Simulation summary

With DFT (r2SCAN), we obtain for tetragonal Ga2Te5 (I4/m) a unit cell dimension a of 8.139 Å, a lattice constant c of 6.917 Å, a calculated density of 5.635 g cm⁻³, a nearest-neighbor distance averaged over all atoms of 2.707 Å, a shortest bond length from Ga to its first coordination sphere of 2.652 Å and a longest Ga–neighbour distance in the first coordination sphere of 2.652 Å. Measurements on Ga2Te5 (I4/m) find a = 7.913, c = 6.848 Å (X-ray diffraction) and a density of 5.85 g/cm³ (tetragonal).
Calculations on tetragonal BaNiZnAl2 (I4mm) with PET-OMat-S (machine-learned potential) yield a lowest zone-center optical phonon frequency (negative if imaginary) of 96.71 1/cm.
With DFT (r2SCAN), we obtain for tetragonal Hf3SnO8 (I-42m) (+3.6% biaxial strain in the (001) plane) a lowest zone-center optical phonon frequency (negative if imaginary) of -42.25 1/cm, an average ε∞ of 4.771, a n_avg (long-wavelength limit, mean over directions) of 2.184 and a birefringence n∥ − n⊥ relative to the optic axis of -0.141.
With DFT-PBEsol, we obtain for rhombohedral Ga5N2As2Sb (R3m) (remark: doubtful: differences from other cells or methods may come from unequal k-meshes, smearings or other settings) a lowest zone-center optical phonon frequency (negative if imaginary) of 34.08 1/cm.